Simulation summary

RbMgBi (P4/nmm) (-2.25% biaxial strain in the (110) plane) was studied in HSE06 hybrid DFT, where its a-axis lattice constant equals 4.948 Å, its cell parameter along the c axis equals 8.543 Å, its density equals 5.064 g/cm³, its average nearest-neighbour interatomic distance equals 3.220 Å, its minimum first-shell distance around Rb equals 3.686 Å and its largest Rb–ligand distance in the first coordination shell equals 3.887 Å.
Within r2SCAN meta-GGA, TiV2Ga3 (Cmmm) (-1.2% uniaxial strain along [010]) is found to have an a-axis lattice constant of 3.818 Å, a unit cell dimension b of 11.16 Å, a cell parameter along the c axis of 4.003 Å, a density of 6.986 g/cm³, an average nearest-neighbour interatomic distance of 2.636 Å and a minimum first-shell distance around Ga of 2.644 Å.
Within HSE06 hybrid DFT, ordered Cu2Sn0.5Si0.5S3 (Cm, monoclinic) (biaxially strained by -3.6% in the (001) plane) is found to have an a-axis lattice constant of 6.300 Å, a unit cell dimension b of 10.87 Å, a cell parameter along the c axis of 6.374 Å, a density of 4.513 g/cm³, an average nearest-neighbour interatomic distance of 2.215 Å and a minimum first-shell distance around Sn of 2.337 Å.
AlPSiS (P3m1, trigonal) was studied in r²SCAN+D3(BJ), where its a-axis lattice constant equals 3.544 Å, its cell parameter along the c axis equals 7.765 Å, its density equals 2.322 g/cm³ and its average nearest-neighbour interatomic distance equals 2.280 Å.
HgSnSe (Cmme) was studied in r2SCAN meta-GGA, where its a-axis lattice constant equals 5.977 Å, its unit cell dimension b equals 6.045 Å, its cell parameter along the c axis equals 9.177 Å, its density equals 7.978 g/cm³, its average nearest-neighbour interatomic distance equals 2.828 Å and its minimum first-shell distance around Hg equals 2.989 Å.
Within r2SCAN meta-GGA, Nb3Au2 (I4/mmm, tetragonal) is found to have an a-axis lattice constant of 3.402 Å, a cell parameter along the c axis of 15.29 Å, a density of 12.63 g/cm³, an average nearest-neighbour interatomic distance of 2.845 Å, a minimum first-shell distance around Au of 2.843 Å and a largest Au–ligand distance in the first coordination shell of 3.402 Å. In the lab, it shows a = 3.38, c = 15.18 Å (diffraction).
Within DFT (PBEsol), TaPd2 (Cmcm, orthorhombic) (biaxially strained by +0.8% in the (001) plane) is found to have an a-axis lattice constant of 8.426 Å, a unit cell dimension b of 4.768 Å, a cell parameter along the c axis of 4.670 Å, a density of 13.94 g/cm³, an average nearest-neighbour interatomic distance of 2.700 Å and a minimum first-shell distance around Ta of 2.700 Å.
AgGaCl3Br (P1, triclinic) (under uniaxial strain of +2% in the [100] direction) was studied in HSE06 hybrid DFT, where its a-axis lattice constant equals 6.274 Å, its cell parameter along the c axis equals 6.704 Å, its density equals 2.960 g/cm³, its average nearest-neighbour interatomic distance equals 2.293 Å, its minimum first-shell distance around Cl equals 2.193 Å and its largest Cl–ligand distance in the first coordination shell equals 2.196 Å.
Within r2SCAN meta-GGA, ordered Ga0.75Al0.25As (P3m1, trigonal) is found to have an a-axis lattice constant of 3.998 Å, a cell parameter along the c axis of 13.17 Å, a density of 4.881 g/cm³ and an average nearest-neighbour interatomic distance of 2.452 Å.
Within r2SCAN meta-GGA, Li3Cl2At (Imm2, orthorhombic) is found to have an a-axis lattice constant of 4.224 Å, a unit cell dimension b of 12.65 Å, a cell parameter along the c axis of 5.598 Å, a density of 3.348 g/cm³, an average nearest-neighbour interatomic distance of 2.453 Å and a minimum first-shell distance around Li of 2.369 Å.
Within r2SCAN meta-GGA, L12 Pd3Sn (Pm-3m, cubic) is found to have an a-axis lattice constant of 4.002 Å, a density of 11.35 g/cm³, an average nearest-neighbour interatomic distance of 2.829 Å and an average distance d_avg from Pd to the 12 nearest atoms of 2.829 Å. In experiments on it, a = 3.976 Å (single crystal, powder X-ray diffraction).
Within HSE06 hybrid DFT, ordered In0.5Al0.5P0.5As0.5 (Pmm2, orthorhombic) (under uniaxial strain of +1.5% in the [001] direction) is found to have an a-axis lattice constant of 4.061 Å, a unit cell dimension b of 4.073 Å, a cell parameter along the c axis of 11.76 Å, a density of 4.229 g/cm³, an average nearest-neighbour interatomic distance of 2.486 Å and a minimum first-shell distance around As of 2.467 Å.
ferroelectric orthorhombic hafnium(IV) oxide (under uniaxial strain of +1% in the [100] direction) was studied in r2SCAN meta-GGA, where its a-axis lattice constant equals 5.299 Å, its unit cell dimension b equals 5.016 Å, its cell parameter along the c axis equals 5.051 Å, its density equals 10.41 g/cm³, its average nearest-neighbour interatomic distance equals 2.058 Å and its minimum first-shell distance around O equals 2.030 Å. As measured, unstrained HfO2 (phase not stated) has a density of 10.108 g/cm³ (X-ray diffraction).
Within r2SCAN meta-GGA, LaOsSi3 (Fmm2, orthorhombic) (remark: doubtful: the k-mesh, or the interpolation on it, may be too coarse) is found to have an a-axis lattice constant of 6.051 Å and a unit cell dimension b of 6.066 Å.
Within r2SCAN meta-GGA, BiNbO4 (bismuth orthoniobate) (P-1, triclinic) is found to have an a-axis lattice constant of 5.544 Å, a unit cell dimension b of 7.652 Å, a cell parameter along the c axis of 7.969 Å, a density of 7.365 g/cm³, an average nearest-neighbour interatomic distance of 1.976 Å and an average distance d_avg from Bi to the 6 nearest atoms of 2.418 Å. In experiments on it, a = 5.538, b = 7.618, c = 7.932 Å (single crystal, single-crystal X-ray diffraction, on the paper's own axes). In experiments on BiNbO4 (phase not stated), the density is 7.297 g/cm³ (from XRD lattice parameters).
Within HSE06 hybrid DFT, CuV2O6 (copper(II) metavanadate) (P-1, triclinic) (under uniaxial strain of -0.5% in the [001] direction) is found to have an a-axis lattice constant of 3.601 Å, a unit cell dimension b of 5.063 Å, a cell parameter along the c axis of 6.760 Å, a density of 3.686 g/cm³, an average nearest-neighbour interatomic distance of 1.718 Å and a minimum first-shell distance around V of 1.629 Å. In experiments on CuV2O6 (P-1), a = 3.543 Å (diffraction, on the paper's own axes).
Within r²SCAN+D3(BJ), trigonal elemental selenium (P3_121, trigonal) (biaxially strained by +1.6% in the (11-20) plane) (remark: doubtful: two programs disagree under rev-vdW-DF2) is found to have an a-axis lattice constant of 4.347 Å. In experiments on unstrained Se (hexagonal A8, P3121), a = 4.366, c = 4.954 Å.
Within r2SCAN meta-GGA, Pd5AgSi (P4/mmm) is found to have an a-axis lattice constant of 3.948 Å, a cell parameter along the c axis of 6.916 Å, a density of 10.29 g/cm³ and an average nearest-neighbour interatomic distance of 2.528 Å.
Ru2PtNi (Cmmm) (+2.4% biaxial strain in the (100) plane) was studied in r2SCAN meta-GGA, where its a-axis lattice constant equals 5.144 Å, its unit cell dimension b equals 7.835 Å, its cell parameter along the c axis equals 2.719 Å, its density equals 13.82 g/cm³, its average nearest-neighbour interatomic distance equals 2.572 Å and its minimum first-shell distance around Pt equals 2.572 Å.
ZnS (P3m1) (+0.8% biaxial strain in the (0001) plane) was studied in r2SCAN meta-GGA, where its a-axis lattice constant equals 3.839 Å, its cell parameter along the c axis equals 24.82 Å, its density equals 4.087 g/cm³, its average nearest-neighbour interatomic distance equals 2.338 Å, its minimum first-shell distance around S equals 2.336 Å and its largest S–ligand distance in the first coordination shell equals 2.345 Å. As measured, unstrained ZnS (wurtzite, P63mc) has a density of 4 g/cm³ (specific gravity).
Within HSE06 hybrid DFT, Y2Se3 (diyttrium triselenide) (C2/m, monoclinic) (biaxially strained by +3% in the (001) plane) is found to have an a-axis lattice constant of 7.308 Å, a unit cell dimension b of 12.64 Å, a cell parameter along the c axis of 6.932 Å, a density of 4.593 g/cm³, an average nearest-neighbour interatomic distance of 2.852 Å and a minimum first-shell distance around Y of 2.847 Å. Experimentally, unstrained Y2Se3 (Fddd) has a density of 5.13 g/cm³.
Within r2SCAN meta-GGA, ordered Mg0.2Zn0.8S0.2Se0.8 (R3m, rhombohedral) is found to have an a-axis lattice constant of 4.000 Å, a cell parameter along the c axis of 49.23 Å, a density of 4.628 g/cm³, an average nearest-neighbour interatomic distance of 2.429 Å, a minimum first-shell distance around Zn of 2.331 Å and a largest Zn–ligand distance in the first coordination shell of 2.460 Å.
Within DFT (PBEsol), HgSbAs (R3m, rhombohedral) is found to have an a-axis lattice constant of 3.881 Å, a cell parameter along the c axis of 17.78 Å, a density of 8.537 g/cm³, an average nearest-neighbour interatomic distance of 2.823 Å and an average distance d_avg from Hg to the 6 nearest atoms of 3.133 Å.
Within DFT (PBEsol), HgTl2SnBr4 (C2/m, monoclinic) is found to have an a-axis lattice constant of 13.32 Å, a unit cell dimension b of 4.421 Å, a cell parameter along the c axis of 9.285 Å, a density of 6.853 g/cm³, an average nearest-neighbour interatomic distance of 3.050 Å and a conventional-cell β of 111.7 deg.